Task: estimate the r2SCAN meta-GGA result for Pd2Cu5Sn (space group P4/mmm).
Answer: magnetic moment per atom 0.00 μ_B/atom

Q: What does r2SCAN meta-GGA give for Y2Zn2In (space group P4/mbm)?
A: The volume per atom is 22.7 Å³ per atom.

Task: estimate the r2SCAN+rVV10 result for tetragonal C1 Th6 Y2 (space group I4/mmm).
Answer: volume per atom 29.6 Å³ per atom

Q: What does HSE06 hybrid DFT give for orthorhombic LuScO3 (lutetium scandium oxide) (space group Cmcm)?
A: The magnetic moment per atom is 0.00 μ_B/atom.

Task: estimate the r2SCAN meta-GGA result for tetragonal Al8 Eu1 Mn4 (space group I4/mmm).
Answer: formation enthalpy -0.31 eV atom⁻¹

Q: What does r2SCAN+rVV10 give for rhombohedral ordered K0.5Na2.5Bi (space group R3m)?
A: The crystallographic density Dx is 4.07 g/cm³, the E_hull (compound itself excluded from the hull) is 34 meV/atom and the cohesive energy of the solid is 1.94 eV atom⁻¹.

Task: estimate the r2SCAN meta-GGA result for tetragonal Co3P (tricobalt phosphide) (space group I-4).
Answer: volume per atom 10.6 Å³ per atom

Q: What does r2SCAN+U give for rhombohedral C2 Fe1 Mg1 O6 (space group R-3)?
A: The calculated Eg (direct) is 3.15 eV.

Q: What does DFT (PBE) give for cubic Ga1 Li2 Mg1 (space group Fm-3m)?
A: The magnetic moment per atom is 0.00 μ_B/atom.

Task: estimate the r2SCAN+U result for orthorhombic Cr1 F7 Hf1 Rb1 (space group Cmc21).
Answer: formation enthalpy -3.51 eV atom⁻¹

Q: What does r2SCAN meta-GGA give for triclinic Hf1 N8 P2 Th2 Zn1 (space group P1)?
A: The crystallographic density Dx is 7.72 g/cm³ and the cohesive energy of the solid is 5.81 eV atom⁻¹.

Task: estimate the r2SCAN+U result for trigonal Fe1 Na2 O6 Te1 (space group P-31c).
Answer: volume per atom 11.8 Å³ per atom

Task: estimate the r2SCAN meta-GGA result for tetragonal Cs1 Hg1 Li1 Se2 (space group I-4m2).
Answer: crystallographic density Dx 5.73 g/cm³, E_hull (compound itself excluded from the hull) -26 meV/atom and cohesive energy of the solid 2.61 eV atom⁻¹

Task: estimate the r2SCAN+rVV10 result for monoclinic Rh1 Ta1 Te4 (space group C2/m).
Answer: formation enthalpy -0.47 eV atom⁻¹

Q: What does r2SCAN+U+rVV10 give for monoclinic Cl5 Cs1 Fe2 O1 (space group C2/m)?
A: The volume per atom is 29.8 Å³ per atom.

Q: What does the Bethe-Salpeter equation (on r2SCAN's bands) give for LiBeCl3 (space group C2221)?
A: The BSE binding energy of the lowest singlet exciton is 1.347 eV, the energy of the first bright exciton relative to the lowest singlet exciton is 0.000 meV, the total oscillator strength of the lowest bright exciton is 0.22 per nm³, the oscillator strength of the first bright exciton along its strongest polarization direction is 0.7 per nm³ and the singlet–triplet energy gap ΔEST is 248.2 meV.

Task: estimate the r2SCAN+rVV10 result for tetragonal B4 H16 U1 (space group I422).
Answer: crystallographic density Dx 3.43 g/cm³, E_hull (compound itself excluded from the hull) 47 meV/atom, cohesive energy of the solid 3.40 eV atom⁻¹ and DOS(EF) 0.40 per eV per atom
Measurements on B4 H16 U1 (P41212) find a density of 2.71 g/cm³.

Q: What does r2SCAN meta-GGA give for orthorhombic In1 Th1 (space group Cmcm) (remark: the magnetic order is undecided)?
A: The magnetic moment per atom is 0.17 μ_B/atom.

Task: estimate the r2SCAN meta-GGA result for tetragonal Ga1 Ge2 (space group I41/amd).
Answer: formation enthalpy 0.08 eV atom⁻¹

Q: What does r2SCAN meta-GGA give for monoclinic Ag1 O6 Tl1 V2 (space group C2/c)?
A: The volume per atom is 15.5 Å³ per atom.
Experiment gives Ag1 O6 Tl1 V2 (C2/c) a volume of 15.63 Å³/atom (diffraction).

Task: estimate the HSE06 hybrid DFT result for triclinic Ba2 C1 O6 Si1 (space group P1).
Answer: calculated energy band gap 6.46 eV

Q: What does DFT (PBE) give for tetragonal Ca1 F8 Hf1 Li2 (space group I-4)?
A: The volume per atom is 11.8 Å³ per atom.
In the lab, it shows a volume of 11.43 Å³/atom (diffraction).

Q: What does vdW-DF-cx give for trigonal As2S3 (diarsenic trisulfide) (space group P31m)?
A: The volume per atom is 25.5 Å³ per atom.
As measured, As2S3 (P21/c) has a volume of 23.38 Å³/atom (diffraction).

Q: What does r2SCAN+rVV10 give for monoclinic Ba2 Cu1 H2 O4 (space group C2/c)?
A: The calculated energy band gap is 0.00 eV.

Task: estimate the PBEsol+DMFT at 600 K with a fixed double counting, paramagnetic result for Mn4Al5Si3 (space group P4mm) (double counting: fixed, kelvin: 600).
Answer: DMFT bandgap Eg in the PM phase 0.0 eV, effective mass enhancement from dynamical mean-field theory 1.5, electronic specific heat coefficient γ per formula unit from dynamical mean-field theory 32.3 mJ/(mol K²), largest long-time local moment (z component, paramagnetic DMFT) 0.5 Bohr magnetons and maximum root-mean-square z component of the instantaneous local moment in DMFT 1.85 Bohr magnetons

Task: estimate the r2SCAN meta-GGA result for tetragonal Ce1 O5 Yb4 (space group I4/m).
Answer: formation enthalpy -3.13 eV atom⁻¹

Task: estimate the r2SCAN meta-GGA result for rhombohedral Li4 Mo3 O8 (space group R3m).
Answer: B0 141 GPa

Task: estimate the r2SCAN meta-GGA result for orthorhombic Cr1 H3 Li3 O1 (space group Immm).
Answer: volume per atom 8.0 Å³ per atom

Task: estimate the r2SCAN meta-GGA result for tetragonal Ca1 Fe3 N4 (space group I-42m).
Answer: magnetic moment per atom 0.00 μ_B/atom

Task: estimate the r2SCAN+rVV10 result for orthorhombic As1 Tc1 (space group Pnma).
Answer: magnetic moment per atom 0.00 μ_B/atom

Q: What does r2SCAN meta-GGA give for La2MnO4 (space group I4/mmm) (remark: the magnetic order is undecided)?
A: The magnetic moment per atom is 0.00 μ_B/atom.

Task: estimate the DFT (PBE) result for triclinic B1 Be2 F2 Li1 O3 (space group P1).
Answer: formation enthalpy -2.77 eV atom⁻¹